PBE run on SnMoS4 in P-6m2, neutral Sn interstitial, 24-atom cell finished: largest local spin magnetic moment μ_spin = 0.001 Bohr magnetons
LDA run on CaZrS3 (calcium zirconium sulfide) in Pnma, No. 62, (010)-oriented surface, 3.7 Å thick (remark: doubtful: it includes the strain energy of another functional's geometry) finished: surface energy per unit area = 0.60 J m-2
r2SCAN run on LiAl intermetallic in I4_1/amd, No. 141, gallium-on-lithium substitution, -0.75% biaxial strain in the (001) plane, 1/16 doping finished: near-Fermi-level density of states (DOS, window half-width ≈ 0.4 eV) = 0.163 states/eV per atom
LDA run on 1T'-MoTe2, two-dimensional (2D) nanosheet, 2-layer-thick film finished: near-Fermi-level density of states (DOS, window half-width ≈ 0.2 eV) = 0.300 states/eV per atom
PET-OMat-S+D3(BJ) (machine-learned potential) run on W2MoSe3Te3 in Cm, No. 8 finished: atomic volume = 22.0 Å³/atom
PBEsol run on In2BaSiGe in I4mm, No. 107 finished: a-axis lattice constant = 4.594 Å, c-axis length = 12.00 Å, ρ_calc = 6.131 g cm⁻³, average nearest-neighbour interatomic distance = 2.867 Å, minimum interatomic distance = 2.605 Å
r2SCAN run on ordered ZnSe0.5S0.5 in P3m1, No. 156, (11-20)-oriented surface, 7.8 Å thick finished: ionization energy = 6.25 eV
LDA run on fcc Ru, neutral single vacancy, 27-atom host supercell finished: near-Fermi-level density of states (DOS, window half-width ≈ 0.4 eV) = 1.024 states/eV per atom
PBE+D3(BJ) run on ordered SnS0.5Te1.5 in P2/m, No. 10 finished: formation energy from the elements = -0.19 eV/atom
PBEsol run on YNbO4 (yttrium niobium oxide) in P2_1, No. 4, neutral lithium at an interstitial site, 24-atom host supercell, chemical potentials taken from the elemental phases finished: defect formation enthalpy ΔHf = -0.18 eV
MACE-MPA-0 (machine-learned potential) run on MoSiC2 in P63mc, neutral C vacancy (next to 1 Mo and 3 Si), 32-atom cell, from the pure elements finished: defect formation enthalpy ΔHf = 1.65 eV
HSE06@PBE run on LaSO in Cmce, (110) surface, 8.0 Å film finished: CBM depth below vacuum = 1.21 eV
PBE run on NaLi3C2O6 in C2/m (remark: doubtful: it includes the strain energy of another functional's geometry) finished: formation energy from the elements = -1.76 eV/atom
PBEsol run on AgAu intermetallic in P4/mmm, No. 123, (101)-oriented surface, 14.1 Å thick finished: surface energy per unit area = 1.02 J m-2
WC run on PtGe2 in Pnnm, neutral Pt-on-Ge antisite, 24-atom cell, Ge-rich (remark: doubtful: it includes the strain energy of another functional's geometry) finished: defect formation enthalpy ΔHf = 2.07 eV
HSE06@PBE run on ordered InTe0.5Se0.5 in C2/m, No. 12 finished: computed direct gap Eg,dir = 1.202 eV
r2SCAN+D3(BJ) run on hcp Ag in P6_3/mmc, No. 194, (0001)-oriented surface, 7.1 Å thick finished: computed band gap = 0.00 eV [measured: bulk Ag (phase not stated): band gap 0 eV (a metal, no gap)]
rVV10 run on TiSTe in P3m1, No. 156, two-dimensional (2D) nanosheet, 2-layer-thick film finished: average nearest-neighbour interatomic distance = 2.559 Å, geometric thickness (center to center of the outermost atoms) = 9.462 Å, mean layer spacing = 6.335 Å
PBEsol run on ordered CdS0.5Se0.5 in R3m, No. 160, (11-20)-oriented surface, 6.3 Å thick finished: ionization energy = 5.75 eV
HSE06+D3(BJ) run on WMo2Si6 in C222, (001) surface, 19.7 Å film finished: computed band gap = 0.00 eV
HSE06@PBE run on CaF2 (calcium fluoride) in Fm-3m, No. 225, (111)-oriented surface, 15.7 Å thick finished: computed direct gap Eg,dir = 9.018 eV [measured: bulk CaF2 (Fm-3m): smallest direct gap 12.1 eV (far-UV reflectance)]
HSE06 run on Sn2Si3GeN8 in Pm, No. 6 finished: computed band gap = 3.42 eV
PBEsol run on GaAlO3 (gallium aluminum oxide) in R3c, No. 161, neutral aluminum vacancy defect, 40-atom host supercell finished: mean outward NN displacement Δr around the defect = 0.163 Å, maximum host-atom displacement = 0.259 Å
SevenNet-l3i5 (machine-learned potential) run on CdInAlO4 (cadmium indium aluminum oxide) in R3m, No. 160 (remark: without LO-TO splitting) finished: top zone-centre optical mode = 653 cm^-1
LDA run on In2GaS4 (indium gallium sulfide) in P3m1, No. 156, two-dimensional (2D) nanosheet, 1 ML (remark: doubtful) finished: work function Φ = 4.12 eV
vdW-DF-C09 run on RhCo intermetallic in R-3m, No. 166, (10-10)-oriented surface, 6.1 Å thick (remark: doubtful: it includes the strain energy of another functional's geometry) finished: surface energy per unit area = 2.96 J m-2
vdW-DF-C09 run on IrSi2 (iridium silicide) in Fm-3m, No. 225, (111)-oriented surface, 9.8 Å thick finished: computed band gap = 0.00 eV
PBEsol run on B20 CoGe in P213, neutral Ge vacancy, 32-atom cell (remark: doubtful: the result may have an error that comes from the set-up or the analysis) finished: mean outward NN displacement Δr around the defect = -0.034 Å
PET-OMat-S+D3(BJ) (machine-learned potential) run on rutile SnO2, (100)-oriented surface, 7.2 Å thick finished: surface energy per unit area = 1.43 J m-2
PBE run on HfGeSi4N8 in I-4, neutral O interstitial, 28-atom cell, from the pure elements (remark: doubtful: it includes the strain energy of another functional's geometry) finished: defect formation enthalpy ΔHf = 0.43 eV
PET-OMat-S+D3(BJ) (machine-learned potential) run on Y3Au3Sb4 (yttrium gold antimonide) in I-43d, No. 220, neutral gold antisite on the antimony site, 40-atom host supercell, chemical potentials taken from the elemental phases finished: defect formation enthalpy ΔHf = 1.03 eV
rVV10 run on Mo3ReTe8 (molybdenum rhenium telluride) in Pmm2, No. 25, antimony-on-tellurium substitution (site 4 of 4), x_Sb = 3.12% finished: near-Fermi-level density of states (DOS, window half-width ≈ 0.4 eV) = 0.333 states/eV per atom